Calculated properties

formula & symmetry & case & measured & functional & remark & result \\
\hline
Hf$_2$CN & R$\bar{3}$m & - & - & PBEsol & - & lattice parameter a 3.222 Å; unit-cell parameter c 31.49 Å; mass density 13.48 g/cm³; avg. NN distance r$_{NN}$ 2.255 Å; shortest bond length from C to its first coordination sphere 2.247 Å; d$_{max}$ from C to its first coordination shell 2.301 Å \\
GeInSbS4 & I-4m2 & - & - & PBE & - & lattice parameter a 5.455 Å; unit-cell parameter c 10.72 Å; mass density 4.556 g/cm³; avg. NN distance r$_{NN}$ 2.666 Å \\
Ba$_2$LaTaO$_6$ & Pmm2 & external pressure of 2 GPa & - & r²SCAN & - & lattice parameter a 4.076 Å; b 7.979 Å; unit-cell parameter c 5.395 Å; mass density 6.536 g/cm³; avg. NN distance r$_{NN}$ 2.136 Å \\
Cd$_3$SnS$_2$Te$_2$ & P4/mmm & external pressure of 0.5 GPa & - & r²SCAN & - & lattice parameter a 4.124 Å; unit-cell parameter c 11.88 Å; mass density 6.372 g/cm³; avg. NN distance r$_{NN}$ 2.849 Å; shortest bond length from Cd to its first coordination sphere 2.775 Å; d$_{max}$ from Cd to its first coordination shell 3.163 Å \\
Ta$_3$WSi$_2$ & C2 & - & - & r²SCAN & - & lattice parameter a 7.919 Å; b 6.106 Å; unit-cell parameter c 7.911 Å; mass density 13.85 g/cm³; avg. NN distance r$_{NN}$ 2.565 Å; β angle of the conventional unit cell 101.0 deg \\
Na$_4$FeO$_3$ & Cc & - & a = 10.967, b = 5.82, c = 8.224 Å (diffraction, on the paper's own axes), density 2.75 g/cm³ (single crystal) & r²SCAN & - & lattice parameter a 10.84 Å; b 5.757 Å; unit-cell parameter c 8.189 Å; mass density 2.785 g/cm³; avg. NN distance r$_{NN}$ 2.073 Å; β angle of the conventional unit cell 114.0 deg \\
Cs$_2$V$_2$Al$_2$O$_7$ & Cm & - & - & PBE+U & - & lattice parameter a 11.62 Å; b 8.742 Å; unit-cell parameter c 5.810 Å; β angle of the conventional unit cell 119.1 deg \\
PbFe$_2$SnO$_6$ & P4/mmm & external pressure of 6 GPa & - & PBEsol & - & lattice parameter a 3.764 Å; unit-cell parameter c 7.517 Å; mass density 8.321 g/cm³; avg. NN distance r$_{NN}$ 2.028 Å \\
NbWO4 & Cmmm & at 2 GPa & - & PBE & - & lattice parameter a 7.006 Å; b 7.069 Å; unit-cell parameter c 2.784 Å; mass density 8.206 g/cm³; avg. NN distance r$_{NN}$ 2.000 Å; shortest bond length from W to its first coordination sphere 1.964 Å \\
In$_3$Al$_4$P$_3$As$_4$ & R3m & - & - & PBEsol & - & lattice parameter a 4.069 Å; unit-cell parameter c 69.96 Å; mass density 4.197 g/cm³; avg. NN distance r$_{NN}$ 2.456 Å; shortest bond length from P to its first coordination sphere 2.355 Å; d$_{max}$ from P to its first coordination shell 2.554 Å \\
ordered Ga$_{0.5}$Al$_{0.5}$P$_{0.75}$As$_{0.25}$ & Amm2 & -1.2% [010] uniaxial strain & - & PBE & - & lattice parameter a 3.938 Å; b 7.777 Å; unit-cell parameter c 11.17 Å; mass density 3.507 g/cm³; avg. NN distance r$_{NN}$ 2.386 Å; shortest bond length from Al to its first coordination sphere 2.366 Å \\
AuFeO$_3$ & Cm & - & - & PBE+U & - & lattice parameter a 20.07 Å; b 3.379 Å; unit-cell parameter c 8.568 Å; β angle of the conventional unit cell 111.6 deg \\
ordered W$_{0.5}$Mo$_{0.5}$Se$_{1.5}$Te$_{0.5}$ & - & 2D sheet, -0.75% uniaxial strain along the shortest lattice vector & - & PBEsol & - & lattice parameter a 3.296 Å; b 5.754 Å; avg. NN distance r$_{NN}$ 2.548 Å; vertical distance between the top and bottom atoms 3.552 Å; shortest bond length from Mo to its first coordination sphere 2.517 Å; d$_{max}$ from Mo to its first coordination shell 2.687 Å \\
ordered W$_{0.5}$Mo$_{0.5}$N & P6$_3$/mmc & - & - & LDA & - & lattice parameter a 2.820 Å; unit-cell parameter c 11.37 Å; mass density 13.06 g/cm³; avg. NN distance r$_{NN}$ 2.149 Å \\
CsErSe4 & P4/nbm & +0.8% uniaxial strain along [001] & - & PBEsol & not the ground state & lattice parameter a 6.125 Å; unit-cell parameter c 9.061 Å; mass density 6.018 g/cm³; avg. NN distance r$_{NN}$ 2.703 Å; shortest bond length from Er to its first coordination sphere 2.942 Å; d$_{max}$ from Er to its first coordination shell 2.942 Å \\
SrSnTi$_2$O$_6$ & P4/mmm & - & - & PBE & - & lattice parameter a 3.944 Å; unit-cell parameter c 7.893 Å; mass density 5.384 g/cm³; avg. NN distance r$_{NN}$ 2.133 Å \\